{"compound": "HfZr2C3", "space_group": "P3m1", "method": "DFT-PBEsol", "volume [Å³/atom]": 15.9}
{"compound": "hcp Ag", "space_group": "P63/mmc", "method": "HSE12s", "volume [Å³/atom]": 18.0, "expt.": "volume 17.81 Å³/atom (diffraction)"}